First-principles data

yttrium osmium nickel silicide (Y₂OsNiSi₄) in Pm
functional: vdW-DF-cx
calculated band gap: 0.0 eV

RhCo3 in P63/mmc, (0001) surface, 8.1 Å film
functional: HSE03
calculated band gap: 0.0 eV

Hf3Zn2 in P4/mmm, (101) surface, 9.5 Å film
functional: HISS
calculated band gap: 0.0 eV

hafnium vanadium sulfide (Hf₂VS₆) in R3̄, 2D form, 2L
functional: HSE06+D3(BJ)
remark: doubtful
calculated band gap: 0.7 eV

Ni3CuAl2 in P4/mmm, (110) surface, 8.2 Å film
functional: v2-sregTM
calculated band gap: 0.0 eV

Ti2Co2Cu in P4/mbm
functional: HISS
calculated band gap: 0.0 eV

Pd₄AuIn intermetallic in C2/m, (010) surface, slab thickness = 7.8 Å
functional: PBEsol
calculated band gap: 0.0 eV

BaO6Br2 in C2/c
functional: HSE06
calculated band gap: 6.2 eV

ZrTiSe4 in P2/m
functional: HSE06+D3(BJ)
calculated band gap: 0.4 eV

ordered ScIn₂Te₂.₅S₁.₅ in Pm
functional: LDA
calculated band gap: 0.0 eV

Cs₂HgClBr₃(100) surface in Immm, slab thickness = 10.9 Å
functional: LDA
calculated band gap: 1.4 eV

ordered Be₂Hf₀.₇₅Zr₀.₂₅ in Fmmm
functional: OFR2
calculated band gap: 0.0 eV

beta-MgAgSb in P4/nmm
functional: HISS
calculated band gap: 0.0 eV
measured: MgAgSb (I-4c2): band gap 0.16 eV (estimate from experiment)

BaCaCdAsBi(100) surface in Cmc2₁, slab thickness = 6.8 Å
functional: SG4
calculated band gap: 0.4 eV

barium gold arsenide (BaAu₄As₂) in C2/m
functional: r2SCAN+SOC
calculated band gap: 0.0 eV

SrSbAsO6 in P312
functional: HSEsol
calculated band gap: 5.0 eV